Calculated properties

With SCAN+rVV10, we obtain for V2Se3Te (P-6m2) (on the lattice of Mo2Se3Te) a density of states within about 0.4 eV of the Fermi level of 0.352 states/eV per atom, a spin polarisation near the Fermi level of -20.78 % and a largest spin moment on one atom of 1.143 μB. With PET-OMAD-S (machine-learned potential), we obtain for tetragonal Hg4SSeTe2 (I-42m, tetragonal) a volume of 30.7 Å³/atom. With PBEsol, we obtain for W3Al2Si4 (C2) an elastic Debye temperature of 544.0 K. With rSCAN, we obtain for Na2InAlSe4 (I-4) a hole mass (harmonic mean over directions) of 0.644 m_e. Calculations on orthorhombic PtRhIrTi (Pmmm, orthorhombic) with PBEsol yield a bulk modulus of 288 GPa. With HSE06, we obtain for NiAs-type NbS (P63/mmc) (-1% uniaxial strain along [1-100]) (remark: without LO-TO splitting) a highest zone-center phonon of 399 cm-1. With LDA, we obtain for InAl3P3Sb (Pmm2) (+3% biaxial strain in the (001) plane, other dimensions held) (remark: without LO-TO splitting) a highest zone-center phonon of 396 cm-1. Calculations on MnGaSn (I4mm) (+1.5% biaxial strain in the (001) plane) with HISS yield a computed band gap of 0.00 eV. Calculations on Mg4TeSe3 (P63mc) with PBE0 yield a computed band gap of 4.04 eV. With r²SCAN+SOC, we obtain for Tl2Ga2AlAs5 (I-4m2) a volume of 25.5 Å³/atom. Calculations on BaPtZnAl2 (I4mm) with r2SCAN yield a resistivity times mean free path, ρλ (along c) of 19.74 10⁻¹⁶ Ω m². With r²SCAN+D3(BJ), we obtain for rhombohedral ordered In0.5Ga0.5S (R3m, rhombohedral) (lattice fixed to that of InGaSe2) a lowest optical phonon at the zone centre (negative if imaginary) of 12.92 cm⁻¹. Calculations on tetragonal TlF (thallous fluoride) (P4/nmm, tetragonal) (at 1.5 GPa) with r²SCAN+rVV10 (remark: without LO-TO splitting) yield a highest zone-center phonon of 241 cm-1. Calculations on tetragonal AlNbO4 (aluminium niobate) (I-4m2, tetragonal) (under biaxial strain of -2% in the (001) plane) with SCAN yield a computed smallest direct gap of 2.112 eV. With PBEsol, we obtain for tetragonal CdTa8 (I4/mmm, tetragonal) (remark: without LO-TO splitting) a highest zone-center phonon of 180 cm-1. With r2SCAN, we obtain for cubic AuHf3 (Pm-3n, cubic) a volume of 20.1 Å³/atom. With r2SCAN, we obtain for cubic InCuBa2 (Fm-3m, cubic) (remark: without LO-TO splitting) a highest zone-center phonon of 94 cm-1. Calculations on orthorhombic MoHf2N3 (Immm, orthorhombic) with r2SCAN (remark: without LO-TO splitting) yield a highest zone-center phonon of 563 cm-1. With rVV10, we obtain for Ca2Ge4AsP3 (Pm) (+2.25% shear strain between [010] and [001]) a lowest optical phonon at the zone centre (negative if imaginary) of 66.55 cm⁻¹. With r2SCAN, we obtain for tetragonal RhTa (P4/mmm, tetragonal) a density of states within about 0.2 eV of the Fermi level of 0.716 states/eV per atom and a mean Fermi velocity of 6.482 10⁵ m/s. Calculations on tetragonal Ir3Nb2Mg (P4/mmm, tetragonal) with r2SCAN yield a lowest optical phonon at the zone centre (negative if imaginary) of 74.75 cm⁻¹. Calculations on rhombohedral graphite (C) (R-3m) (at 2 GPa) with rev-vdW-DF2 yield a volume of 8.3 Å³/atom. Experimentally, C (R-3m) at ambient pressure has a volume of 8.74 Å³/atom (diffraction). Calculations on trigonal GaCdCrF6 (P312, trigonal) with PBEsol yield an elastic constant C44 of 10.21 GPa, a largest spin moment on one atom of 2.708 μB, a Poisson's ratio (Hill average) of 0.370, a longitudinal speed of sound in a polycrystal of 3.423 km/s, a transverse speed of sound in a polycrystal of 1.554 km/s and an elastic Debye temperature of 210.1 K. Calculations on monoclinic Ga2MgGeN4 (Pm, monoclinic) with r2SCAN yield a mean distance from the Ga site to its 4 nearest neighbours of 1.960 Å.